Calculated properties

* ordered Mg0.25Zn0.75O [C2/m, monoclinic]: B3LYP computed E_gap 4.01 eV; vs expt.: Mg0.25Zn0.75O (alloy, P63mc): band gap = 3.83 eV (film, optical absorption)
* ordered Zr0.5Ti0.5O2 [F-43m, cubic]: MACE-MPA-0 (machine-learned potential) cell volume per atom 28.1 A^3/atom
* AgVS3 [R3c, rhombohedral]: r2SCAN meta-GGA ΔEf -0.52 eV per atom
* BaCa2PbS [P4/mmm, tetragonal]: MACE-MPA-0 (machine-learned potential) ΔEf -1.01 eV per atom
* RuCoAl2 [P4/mmm, tetragonal], (001)-plane biaxial strain: -1.6%: r2SCAN meta-GGA minimum optical phonon frequency ω_min at the Γ point (imaginary modes negative) 193.6 1/cm
* t-elemental selenium, +0.8% uniaxial strain parallel to [11-20]: PBE+D3(BJ) strain averaged over the two transverse directions -0.189 %
* ordered Mg0.5Zn0.5O [P-4m2, tetragonal]: SevenNet-0 (machine-learned potential) ΔEf -2.06 eV per atom
* TiO2 (titanium(IV) oxide) [P6_222, hexagonal]: DFT (PBEsol) cell volume per atom 19.7 A^3/atom; vs expt.: TiO2 (P42/mnm): volume = 10.40 Å³/atom (diffraction)